Fe3CoSi4 (R3) was studied in r2SCAN meta-GGA, where its shear modulus equals 121 GPa and its Young's modulus equals 308 GPa. SrNb2S6 (P-31m, No. 162) (nonmagnetic calculation) was studied in r2SCAN meta-GGA, where its density equals 3.45 g/cm³ and its cohesive energy equals 4.90 eV/atom. Within r2SCAN meta-GGA, V9TlSn2 (P-3c1, No. 165) is found to have a volume of 16.0 Å³/atom. LiHfMnH6 (F-43m, No. 216) was studied in r2SCAN meta-GGA, where its bulk modulus equals 116 GPa. HgZnSb2 (P21/m) was studied in r²SCAN+rVV10, where its volume equals 28.0 Å³/atom. Within r2SCAN meta-GGA, Ti2RuSi (Pmmn, No. 59) is found to have a volume of 15.0 Å³/atom. Fe2TiO5 (Cc) was studied in HSE06 hybrid DFT, where its calculated least direct gap equals 3.46 eV, its density equals 4.84 g/cm³ and its energy above competing phases equals 65 meV/atom. In experiments on Fe2TiO5 (pseudobrookite, Cmcm), the density is 4.39 g/cm³ (calculated from unit cell, X-ray). In experiments on Fe2TiO5 (alloy, Cmcm), the smallest direct gap is 2.16 eV (diffuse reflectance). The (113) surface of Ta3CoB3 (Cmcm) was studied in r2SCAN meta-GGA, where its work function equals 4.57 eV. Within r²SCAN+rVV10, AgCu2PO4 (P-1, No. 2) is found to have a density of 5.84 g/cm³, an energy above competing phases of 67 meV/atom, a cohesive energy of 4.62 eV/atom and a states at Fermi level of 0.06 per eV per atom. Within r²SCAN+U, HfTi3O5 (Cc, No. 9) is found to have an energy of formation of -2.92 eV/atom. Within r2SCAN meta-GGA, MgS (P-43m, No. 215) is found to have a calculated band gap of 3.99 eV. Within r2SCAN meta-GGA, Sr3YFeN4 (P21, No. 4) (remark: the magnetic order is undecided) is found to have a largest atomic moment of 2.00 μB, a magnetisation of 0.00 T, a size of the spin polarisation at Fermi level of 0.00 % and a lead of parallel spins over the best other order of -38 meV per magnetic atom. LiMgTiSbO6 (R3, No. 146) was studied in r²SCAN+U, where its energy of formation equals -2.57 eV/atom. Within r²SCAN+U, Cr2Nb3O10 (P42/mnm, No. 136) is found to have a volume of 11.1 Å³/atom. Within AFQMC on cohesion (against r²SCAN), B4C (Cm, No. 8) is found to have a correction by AFQMC to the cohesive energy of -0.17 eV per atom. Within r2SCAN meta-GGA, MnTa5N3 (Cm, No. 8) is found to have a largest atomic moment of 3.39 μB, a magnetisation of 0.00 T, a size of the spin polarisation at Fermi level of 0.00 % and a lead of parallel spins over the best other order of -20.8 meV per magnetic atom.